First-principles data

Crystal, Symmetry, Case, Theory, Calculated maximum gap around the Fermi energy [eV], Calculated ε(lowest unoccupied) − ε(highest occupied) [eV], expt.
wurtzite ZnTe, P63mc, "Si substituting for Te, 1 in 18", DFT-r2SCAN, 1.678, 0.000, "ZnTe (P63mc): band gap 2.3 eV (nanostructure, micro-photoluminescence of single nanowires at room temperature)"